First-principles data

Within DFT-r2SCAN, Y3Ag4Al4 (Immm) is found to have an E_form of -0.39 eV per atom. Within DFT-r2SCAN, CuIn2Se3I (Cm) is found to have an E_form of -0.59 eV per atom. BiGe3Te6 (No. 11) was studied in r²SCAN+rVV10, where its E_form equals -0.01 eV per atom. Within DFT-r2SCAN, Ag3AuCd (No. 11) is found to have an E_form of -0.09 eV per atom. La12NbSb3O28 (No. 12) was studied in r²SCANh, where its E_form equals -3.29 eV per atom. CrTi3Te8 (No. 166) was studied in r²SCAN+rVV10, where its E_form equals -0.70 eV per atom. As2TeSe2 (No. 12) was studied in DFT-r2SCAN, where its E_form equals -0.09 eV per atom. AgIn5Te8 (C2) was studied in r²SCAN+rVV10, where its E_form equals -0.40 eV per atom. Experimentally, AgIn5Te8 (P-42m) has a formation enthalpy of -507 kJ/mol, or -0.375 eV per atom (at 298 K, by electromotive force measurements). Within DFT-r2SCAN, La6Rh3Au (No. 11) is found to have an E_form of -0.71 eV per atom. BaMg6Zn4 (P-6m2) was studied in DFT-r2SCAN, where its E_form equals -0.14 eV per atom. Within DFT-PBEsol, PdSc7Hf16N16 (No. 69) is found to have an E_form of -1.50 eV per atom. Y6MoO12 (No. 148) (no spin) was studied in DFT-r2SCAN, where its E_form equals -3.56 eV per atom. Within DFT-r2SCAN, Fe5Ir3 (No. 65) is found to have an E_form of -0.17 eV per atom. Within r²SCANh, CdInAsS (No. 160) is found to have an E_form of -0.61 eV per atom. CaPdAl (No. 57) was studied in DFT-r2SCAN, where its E_form equals -0.76 eV per atom. Within DFT-r2SCAN, Ag3Au4 (No. 71) is found to have an E_form of -0.07 eV per atom. Ag8Al7SnTe16 (No. 82) was studied in HSEsol, where its E_form equals -0.41 eV per atom. CdIn4Sb4Se (No. 8) was studied in HSE06+D3, where its E_form equals -0.21 eV per atom. Hf7WO16 (No. 225) was studied in r²SCAN0, where its E_form equals -3.56 eV per atom. Zn2BeSe3 (No. 119) was studied in r²SCAN+rVV10, where its E_form equals -0.84 eV per atom. Ca2MoO5 (P1) was studied in DFT-HSE06, where its E_form equals -2.59 eV per atom. triclinic zinc molybdate was studied in DFT-HSE06, where its E_form equals -1.84 eV per atom. In experiments on it, the formation enthalpy is -1139.7 kJ/mol. Within DFT-HSE06, GaSb(BO3)2 (No. 5) is found to have an E_form of -2.07 eV per atom. Within r²SCAN+D4, SiXe15N16H16O48F32 (No. 8) is found to have an E_form of -0.58 eV per atom.